When rhombohedral In5NAs3Sb (space group R3m, #160) is calculated with PET-OMat-S (machine-learned potential), the average volume per atom is 28 Å3/atom.
We ran AM05+SOC on Ba2P2O5 (space group P4/mmm) and found that its calculated band gap is 0.0 eV.
We ran r2SCAN on CoPtGeSi (space group Pmc21) (+1.8% shear strain between [001] and [100]) and found that its mean nearest-neighbour distance is 2.343 Å, its distance from cobalt to the closest atom in its first coordination shell is 2.304 Å and its maximum distance from Co to its first-shell neighbors is 2.925 Å.
When hexagonal NaCaLuH6 (space group P-6, #174) is calculated with r2SCAN, the mh* (harmonic average over directions) is 1.601 m₀.
When cubic krypton (space group Im-3m, #229) is calculated with vdW-DF3-opt1, the structural energy difference ΔE relative to the fcc phase is 6.98 meV per atom.
When tetragonal NaMoIn2F6 (space group I4/mmm, #139) is calculated with PBEsol+DMFT, the calculated band gap is 3.3 eV.
We ran PBEsol on monoclinic FeCo3Pt (space group P2_1/m, #11) and found that its N(E) within ~0.2 eV of EF is 0.948 states/eV per atom, its spin polarization around the Fermi energy is -56.90 %, its Hill-averaged shear modulus GH is 97.32 GPa, its isotropic Young's modulus in the Voigt–Reuss–Hill (VRH) scheme is 255.5 GPa, its largest on-site spin moment is 2.675 μ_B and its ν_VRH is 0.313.
We ran PBEsol on tetragonal MnGaGe (space group P4/nmm, #129) (biaxial ε∥ = -1%, (001) plane) and found that its net magnetic moment μ is 0.6 Bohr magnetons per atom. Measurements on unstrained MnGaGe (P4/nmm) find a saturation moment per atom of 0.5533 μB (4.2 K, saturation magnetization).
When trigonal HfTi2C2 (space group P3m1, #156) is calculated with PBEsol, the average volume per atom is 13 Å3/atom.
We ran SevenNet-0 (machine-learned potential) on monoclinic HfSi6C3Ge4 (space group Cm, #8) and found that its Hill-averaged shear modulus GH is 19.09 GPa, its isotropic Young's modulus in the Voigt–Reuss–Hill (VRH) scheme is 54.19 GPa, its ν_VRH is 0.419, its longitudinal acoustic velocity (polycrystalline average) is 5.079 km s⁻¹, its isotropic aggregate VS is 1.893 km s⁻¹ and its θD from elastic constants is 259.4 K.
We ran HSE06 on B2 RuGa (space group Pm-3m, #221) (+1.5% equibiaxial strain in (001), other strain components zero) and found that its calculated band gap is 0.0 eV.
We ran SCAN+rVV10 on hexagonal HfSSe (space group P6_3mc, #186) and found that its average volume per atom is 24 Å3/atom.
When Na2O (space group P42/mnm) is calculated with LDA, the average volume per atom is 16 Å3/atom. Experimentally, Na2O (Fm-3m) has a volume of 14.25 Å³/atom (diffraction).
We ran HSE06 on Ba2PbS3 (space group P-3m1) (P-3m1 order with 17% unlike pairs) and found that its calculated density is 5.219 g/cm^3, its mean nearest-neighbour distance is 3.119 Å, its lattice parameter a is 4.434 Å and its unit cell dimension c is 21.60 Å.
We ran r2SCAN on monoclinic B4N2PSb (space group Cm, #8) (biaxial ε∥ = -3%, (100) plane) and found that its calculated band gap is 0.0 eV.
When trigonal ScGaN2 (space group P3m1, #156) (under an applied pressure of 6 GPa) is calculated with GLLB-SC, the electron effective mass m* is 0.24 m₀.
We ran HSE06 on Hf6WSi (space group Pm-3) and found that its bulk modulus K is 117 GPa.
We ran SCAN on tetragonal TiPd2 (space group I4/mmm, #139) (under an applied pressure of 15 GPa) and found that its N(E) within ~0.2 eV of EF is 0.606 states/eV per atom and its mean carrier speed at the Fermi energy is 3.580 10⁵ m/s.
We ran PBEsol on orthorhombic InGa2Sc3N6 (space group Amm2, #38) (biaxial ε∥ = +2%, (001) plane) and found that its strain energy is 6.277 meV per atom and its average in-plane stress (tensile positive) is 3.992 GPa.
When orthorhombic manganese dioxide (space group Pnnm, #58) (biaxial ε∥ = +1.5%, (001) plane) is calculated with PET-OMat-S (machine-learned potential), the strain energy is 4.374 meV per atom and the average in-plane stress (tensile positive) is 4.685 GPa.
We ran r2SCAN+SOC on TiMo2Al2 (space group P4/mbm) and found that its N(E) within ~0.2 eV of EF is 0.315 states/eV per atom.
We ran v2-sregTM on tetragonal Ir8Fe (space group I4/mmm, #139) and found that its calculated band gap is 0.0 eV.
When Pb3CdSnS5 (space group R3m) is calculated with MACE-MPA-0 (machine-learned potential), the E_f is -0.5 eV per atom.
When rhombohedral RuNi3Rh3Al (space group R3m, #160) (in the RuNi3Cu3Al lattice) is calculated with r2SCAN, the calculated band gap is 0.0 eV.
We ran LDA (VWN) on cubic MoNi3 (space group Pm-3n, #223) (remark: doubtful: it includes the strain energy of another functional's geometry) and found that its relative total energy (Pmmn phase taken as zero) is 69.01 meV per atom.
We ran HSE06 on rhombohedral BaMgAgGa (space group R3m, #160) (+3.6% strain along [0001], no Poisson relaxation) and found that its calculated band gap is 0.0 eV.
We ran r2SCAN on orthorhombic In2Ga3As2P3 (space group Imm2, #44) and found that its electron effective mass m* is 0.08 m₀.
We ran LDA on cubic Sc3Te4 (space group I-43d, #220) and found that its N(E) within ~0.4 eV of EF is 0.813 states/eV per atom.
When orthorhombic MgFe2O3 (space group Immm, #71) (in the MgCu2O3 lattice) is calculated with PBEsol+DMFT, the largest persistent d-electron local moment in the paramagnet is 3.847 μ_B and the largest instantaneous d-shell moment m_inst is 3.867 μ_B.
We ran SevenNet-l3i5 (machine-learned potential) on trigonal BeCd5O6 (space group P3m1, #156) and found that its E_f is -1.1 eV per atom.
We ran r2SCAN on tetragonal Hf2AgAs4 (space group P-4m2, #115) and found that its calculated density is 9.266 g/cm^3, its mean nearest-neighbour distance is 2.684 Å, its lattice parameter a is 3.711 Å, its unit cell dimension c is 9.948 Å and its mean bond length between the Ag site and its 4 nearest neighbours is 2.647 Å.
When α-As2Te3 (space group C2/m) (-2.4% biaxial strain in the (100) plane) is calculated with B1WC, the calculated band gap is 0.9 eV. When unstrained As2Te3 (monoclinic, C2/m) is measured, the band gap is 1.0 eV (0 K).